{"formula": "hcp Al", "sg": "P63/mmc", "case": "+0.8% uniaxial strain along [0001]", "experiment": "unstrained Al (Fm-3m): volume 16.60 Å³/atom (diffraction)", "xc": "vdW-DF3-opt1", "mean atomic volume [Å^3/atom]": 17}
{"formula": "KNa2Au3BiSb", "sg": "R3m", "xc": "DFT-r2SCAN", "mean atomic volume [Å^3/atom]": 27}
{"formula": "RhPt₂Zn", "sg": "Cmmm, no. 65", "case": "(001) in-plane biaxial strain of -1.5%", "xc": "HSEsol", "mean atomic volume [Å^3/atom]": 14}
{"formula": "Tl2PBi", "sg": "I-42d", "xc": "MACE-MPA-0 (machine-learned potential)", "mean atomic volume [Å^3/atom]": 34}
{"formula": "NaLiSrSiO4", "sg": "I-4", "xc": "CHGNet 0.3.0+D3(BJ) (machine-learned potential)", "mean atomic volume [Å^3/atom]": 12}
{"formula": "CdZnSn₂O₆", "sg": "R3, no. 146", "xc": "DFT-r2SCAN", "mean atomic volume [Å^3/atom]": 12}
{"formula": "Ti₃Mn", "sg": "Immm, no. 71", "case": "at a pressure of 6 GPa", "xc": "PET-OMAD-S (machine-learned potential)", "mean atomic volume [Å^3/atom]": 14}
{"formula": "CoMo₃", "sg": "Immm, no. 71", "case": "under uniaxial strain of +0.5% in the [001] direction", "xc": "EAM (force field)", "mean atomic volume [Å^3/atom]": 15}